DFT results

compound & space group & functional & remark & result & experiment \\
\hline
LaBaO2I & I4mm & r2SCAN & - & elastic stiffness coefficient c44 8.48 GPa; isotropic Poisson ratio (VRH) 0.288; polycrystalline longitudinal sound velocity 3.333 km s⁻¹; aggregate shear-wave velocity VS 1.818 km s⁻¹; ΘD (elastic) 203.7 K & - \\
AuSc2Mg & P4/mmm & PET-MAD-S 1.6 (machine-learned potential) & - & elastic stiffness coefficient c44 63.33 GPa; isotropic Poisson ratio (VRH) 0.281 & - \\
RuZn4O6 & R-3c & SevenNet-l3i5 (machine-learned potential) & - & elastic stiffness coefficient c44 28.85 GPa; maximum zone-centre vibrational frequency of the computational cell 685.3 1/cm; isotropic Poisson ratio (VRH) 0.359; polycrystalline longitudinal sound velocity 5.357 km s⁻¹; aggregate shear-wave velocity VS 2.514 km s⁻¹; ΘD (elastic) 367.8 K & - \\
Zn2PtY3 & P-3m1 & PET-OMAD-S (machine-learned potential) & - & elastic stiffness coefficient c44 31.68 GPa; isotropic Poisson ratio (VRH) 0.310; polycrystalline longitudinal sound velocity 4.064 km s⁻¹; aggregate shear-wave velocity VS 2.132 km s⁻¹; ΘD (elastic) 256.7 K & - \\
Al2Ni2Y & I4/mmm & PET-OMat-S (machine-learned potential) & - & elastic stiffness coefficient c44 43.33 GPa; isotropic Poisson ratio (VRH) 0.361; polycrystalline longitudinal sound velocity 5.307 km s⁻¹; aggregate shear-wave velocity VS 2.472 km s⁻¹; ΘD (elastic) 326.2 K & - \\
Al2Fe3Ti & P4/mmm & EAM (force field) & - & elastic stiffness coefficient c44 65.18 GPa; isotropic Poisson ratio (VRH) 0.319; polycrystalline longitudinal sound velocity 4.983 km s⁻¹; aggregate shear-wave velocity VS 2.568 km s⁻¹; ΘD (elastic) 357.4 K & - \\
NaCsSb & I4/mmm & PET-MAD-S 1.6 (machine-learned potential) & - & elastic stiffness coefficient c44 6.09 GPa; isotropic Poisson ratio (VRH) 0.211; polycrystalline longitudinal sound velocity 2.577 km s⁻¹; aggregate shear-wave velocity VS 1.559 km s⁻¹; ΘD (elastic) 147.9 K & - \\
Hf3ZrN3 & R3m & SevenNet-0 (machine-learned potential) & - & elastic stiffness coefficient c44 49.51 GPa; isotropic Poisson ratio (VRH) 0.363; polycrystalline longitudinal sound velocity 4.745 km s⁻¹; aggregate shear-wave velocity VS 2.203 km s⁻¹; ΘD (elastic) 310.3 K & - \\
PdTi2Si2 & P4/mbm & PET-OMAD-S (machine-learned potential) & - & elastic stiffness coefficient c44 112.3 GPa; isotropic Poisson ratio (VRH) 0.248; polycrystalline longitudinal sound velocity 6.847 km s⁻¹; aggregate shear-wave velocity VS 3.964 km s⁻¹; ΘD (elastic) 537.4 K & - \\
Ga3Rh2RuSc3 & P-62m & PET-OMat-S (machine-learned potential) & - & elastic stiffness coefficient c44 45.51 GPa; isotropic Poisson ratio (VRH) 0.361; polycrystalline longitudinal sound velocity 4.812 km s⁻¹; aggregate shear-wave velocity VS 2.247 km s⁻¹; ΘD (elastic) 294.1 K & - \\
Sn3Ir4MgSr2 & P-4m2 & MACE-MPA-0 (machine-learned potential) & - & elastic stiffness coefficient c44 30.38 GPa; isotropic Poisson ratio (VRH) 0.366 & - \\
TiMnGaC & P63mc & r2SCAN & doubtful & elastic stiffness coefficient c44 119.4 GPa; isotropic Poisson ratio (VRH) 0.169; polycrystalline longitudinal sound velocity 6.149 km s⁻¹; aggregate shear-wave velocity VS 3.882 km s⁻¹; ΘD (elastic) 549.6 K & - \\
CsNiC2N2Br & I4/mmm & r2SCAN & - & elastic stiffness coefficient c44 5.36 GPa; maximum atom-resolved spin moment 1.598 μ_B; isotropic Poisson ratio (VRH) 0.310 & - \\
Sn2Al3FeY3 & P-62m & PET-OMat-S (machine-learned potential) & - & elastic stiffness coefficient c44 71.58 GPa; isotropic Poisson ratio (VRH) 0.253; polycrystalline longitudinal sound velocity 4.845 km s⁻¹; aggregate shear-wave velocity VS 2.788 km s⁻¹; ΘD (elastic) 330.2 K & - \\
Rb2MnF5 & P4/mmm & r2SCAN & not the ground state & elastic stiffness coefficient c44 11.72 GPa; maximum atom-resolved spin moment 3.728 μ_B; isotropic Poisson ratio (VRH) 0.278; polycrystalline longitudinal sound velocity 3.440 km s⁻¹; aggregate shear-wave velocity VS 1.909 km s⁻¹; ΘD (elastic) 238.2 K & ordered moment = 3.3 μB (for Mn, neutron powder diffraction) \\
AgSc6Te2 & P-62m & PET-OMat-S (machine-learned potential) & - & elastic stiffness coefficient c44 49.36 GPa; isotropic Poisson ratio (VRH) 0.295; polycrystalline longitudinal sound velocity 4.746 km s⁻¹; aggregate shear-wave velocity VS 2.557 km s⁻¹; ΘD (elastic) 299.4 K & - \\
RbLiCdTe2 & I-4m2 & HSE06 & - & elastic stiffness coefficient c44 5.35 GPa; isotropic Poisson ratio (VRH) 0.288; polycrystalline longitudinal sound velocity 2.577 km s⁻¹; aggregate shear-wave velocity VS 1.407 km s⁻¹; ΘD (elastic) 145.8 K & - \\
Ta2PtAl3 & P63/mmc & PET-OMat-S (machine-learned potential) & - & elastic stiffness coefficient c44 96.50 GPa; isotropic Poisson ratio (VRH) 0.258; polycrystalline longitudinal sound velocity 5.207 km s⁻¹; aggregate shear-wave velocity VS 2.973 km s⁻¹; ΘD (elastic) 393.8 K & - \\
Bi8AuNi3 & R-3 & MACE-MPA-0 (machine-learned potential) & - & elastic stiffness coefficient c44 21.48 GPa; isotropic Poisson ratio (VRH) 0.353; polycrystalline longitudinal sound velocity 2.805 km s⁻¹; aggregate shear-wave velocity VS 1.339 km s⁻¹; ΘD (elastic) 152.8 K & - \\
ordered Sn0.8Ge0.2Se & I4 & PBEsol & - & elastic stiffness coefficient c44 8.18 GPa; isotropic Poisson ratio (VRH) 0.294 & - \\
ordered Ba1.5Sr1.5Sn0.5Ge0.5O & R-3m & r2SCAN & - & elastic stiffness coefficient c44 32.98 GPa; isotropic Poisson ratio (VRH) 0.202; polycrystalline longitudinal sound velocity 4.186 km s⁻¹; aggregate shear-wave velocity VS 2.558 km s⁻¹; ΘD (elastic) 273.1 K & - \\
Zr5HfO6 & P-62m & PBEsol & - & elastic stiffness coefficient c44 141.4 GPa; maximum zone-centre vibrational frequency of the computational cell 532.1 1/cm; mixing enthalpy with respect to P-62m ZrO and P-62m HfO -6.323 meV per atom; isotropic Poisson ratio (VRH) 0.254; polycrystalline longitudinal sound velocity 6.913 km s⁻¹; aggregate shear-wave velocity VS 3.971 km s⁻¹ & - \\
InNb8 & I4/mmm & PET-OMAD-S (machine-learned potential) & - & elastic stiffness coefficient c44 26.42 GPa; isotropic Poisson ratio (VRH) 0.417; polycrystalline longitudinal sound velocity 4.471 km s⁻¹; aggregate shear-wave velocity VS 1.687 km s⁻¹; ΘD (elastic) 217.4 K & - \\
Ti4N3 & I4/mmm & PET-OMAD-S (machine-learned potential) & - & elastic stiffness coefficient c44 100.7 GPa; isotropic Poisson ratio (VRH) 0.263 & - \\